DFT results

According to r2SCAN+U, rutile FeF$_{2}$ (P4$_{2}$/mnm, #136) (temp. 300 K) has a lattice thermal conductivity along the a axis within a single 100 nm grain of 6.2 W m-1 K-1, a κ$_{L}$ along b in a single 100 nm grain of 6.2 W m-1 K-1 and a c-axis lattice thermal conductivity of a single 100 nm grain of 8.9 W m-1 K-1. According to r2SCAN, Sc$_{3}$ZnO (Cmcm, #63) has a superconducting T$_{c}$ for a Coulomb pseudopotential of 0.10 of 0.00 K and a superconducting T$_{c}$ for a Coulomb pseudopotential of 0.16 of 0.00 K. At the r2SCAN level, B (Pnnm, #58) (remark: without LO-TO splitting) shows an ω$_{max}$(Γ) of 1183 1/cm. As measured, B (R-3m) has a highest zone-centre phonon of 1185 cm⁻¹ (single crystal, Raman). At the r2SCAN level, Na$_{2}$Ge$_{2}$S$_{5}$ (Cmcm, #63) shows an average Na vibrational frequency ω$_{av}$ of 108 1/cm, an average Ge vibrational frequency ω$_{av}$ of 210 1/cm and an average S vibrational frequency ω$_{av}$ of 234 1/cm. At the r2SCAN level, Ba$_{2}$Cd(BO$_{3}$)$_{2}$ (C2/m, #12) shows a B a-axis RMS displacement at 298 K of 0.081 Å, a root-mean-square displacement of boron atoms along b at 298 K of 0.078 Å, a B c-axis RMS displacement at 298 K of 0.089 Å, an O a-axis RMS displacement at 298 K of 0.093 Å, a root-mean-square displacement of oxygen atoms along b at 298 K of 0.088 Å and an O c-axis RMS displacement at 298 K of 0.123 Å. According to r2SCAN+U, FeVMoO$_{7}$ (P$\bar{1}$, #2) has a specific heat c$_{v}$ at 298 K of 0.580 J/(g K). At the r2SCAN+rVV10 level, Y$_{4}$SnTe$_{4}$ (C2/m, #12) shows a mean phonon frequency of 116 1/cm, an equivalent Debye temperature for the first phonon frequency moment of 223 K, a largest frequency gap in the phonon band structure of 0 1/cm, a ZPE of 21.6 meV per atom and a specific heat c$_{v}$ at 298 K of 0.221 J/(g K). At the r2SCAN level, Rb$_{2}$Al$_{2}$Sb$_{2}$O$_{7}$ (P$\bar{3}$m1, #164) shows a Rb c-axis RMS displacement at 298 K of 0.132 Å, a Rb RMS displacement ⊥ c at 298 K of 0.121 Å, an Al c-axis RMS displacement at 298 K of 0.114 Å, an Al RMS displacement ⊥ c at 298 K of 0.081 Å, a Sb c-axis RMS displacement at 298 K of 0.102 Å and a Sb RMS displacement ⊥ c at 298 K of 0.094 Å.